Computed values

Crystal; Space group; System; Method; Remark; Result; measured
tetragonal AgPN₂; I4̄2d, tetragonal; P = 4 GPa; DFT (r2SCAN); -; volume strain εV -1.920 %; -
hexagonal Mg₂Ge; P6̄2m, hexagonal; -; optB88-vdW; doubtful: it includes the strain energy of another functional's geometry; formation energy -0.27 eV per atom; Mg2Ge (Fm-3m): formation enthalpy = -27.53 kcal/mol (298 K)
rhombohedral HgGeO₃; R3̄c, rhombohedral; -; DFT (r2SCAN); -; formation energy -1.13 eV per atom; -
hexagonal Sn₂Al₃ZnCa₃; P6̄2m, hexagonal; -; DFT (LDA); -; N(E) within ~0.2 eV of EF 0.371 states/eV per atom; -
trigonal PbK₂Se₂; P3̄m1, trigonal; -; DFT (LDA); doubtful: it includes the strain energy of another functional's geometry; formation energy -0.79 eV per atom; -
rhombohedral Be₄MgS₂Se₃; R3m, rhombohedral; -; vdW-DF3-opt1; -; mean atomic volume 17.5 Å3/atom; -
orthorhombic Rh₃AsP; I2₁2₁2₁, orthorhombic; -; DFT (r2SCAN); -; theoretical electronic band gap 0.00 eV; -
HfSn2S5Se; P3m1; -; r²SCAN+D3(BJ); -; mh* (harmonic average over directions) 0.584 m_e; -
rhombohedral InSc₂N; R3̄m, rhombohedral; -; TM; -; theoretical electronic band gap 0.00 eV; -
monoclinic Nb₂SrO₆; C2/m, monoclinic; -; SOGGA; -; mean atomic volume 14.5 Å3/atom; Nb2SrO6 (P21/c): volume = 13.18 Å³/atom (diffraction)
orthorhombic Zn₂Ag₄Ge; Cmmm, orthorhombic; -; DFT (LDA); -; N(E) within ~0.2 eV of EF 0.192 states/eV per atom; -
rhombohedral Zn₂Au₂Pd; R3̄m, rhombohedral; -1.5% biaxial strain parallel to (0001); DFT (r2SCAN); -; "lattice parameter along the a axis 4.245 angstrom; lattice constant c 14.71 angstrom; calculated density 13.70 g/cm^3; average nearest-neighbour interatomic distance 2.599 angstrom; minimum distance from Au to its nearest neighbors 2.594 angstrom; distance from gold to the furthest atom in its first coordination sphere 3.298 angstrom"; -
rhombohedral Zn₃Cd₄S₆Se; R3m, rhombohedral; +1% biaxial (0001) strain at constant perpendicular cell length; Stillinger-Weber (force field); -; lowest ω_opt(Γ) (< 0 if imaginary) 33.73 cm⁻¹; -
TiSiC2; R3m; -; r²SCAN+D3(BJ); without LO-TO splitting; top zone-centre optical mode 838 cm⁻¹; -
tetragonal CuSc₂Mg₂; I4/mmm, tetragonal; uniaxial [100] strain of -1%; hybrid DFT (HSE06); -; theoretical electronic band gap 0.00 eV; -
rhombohedral KClF₂; R3̄m, rhombohedral; -; DFT (LDA); -; electron effective mass 1.24 m_e; -
rhombohedral Be₄HgSSe₄; R3m, rhombohedral; -; DFT (LDA); -; electron effective mass 0.22 m_e; -
orthorhombic AlLuO₃; Imma, orthorhombic; -; hybrid DFT (HSE06); -; theoretical minimum direct band gap 6.266 eV; -
hcp Mg; P63/mmc; -3.6% uniaxial strain along [11-20], other dimensions held; MS-B86bl; doubtful; strain energy 7.047 meV/atom; -
orthorhombic Sn₃InRh₂; Fmm2, orthorhombic; -; DFT (PBEsol); -; K0 125 GPa; -
LaYW2N6; Amm2; -; HLE16; doubtful; electron effective mass 4.92 m_e; -
orthorhombic AlCuNi₂; Pmmm, orthorhombic; -; hybrid DFT (HSE06); doubtful: it includes the strain energy of another functional's geometry; energy per atom referenced to the P4/mmm structure 28.81 meV/atom; -
Ni3Ag2AuIn6; R-3; -; PET-OMat-S (machine-learned potential); -; mean atomic volume 20.6 Å3/atom; -
orthorhombic Al₆Ga₂GdLa; Amm2, orthorhombic; -; DFT (PBEsol); -; mean atomic volume 19.7 Å3/atom; -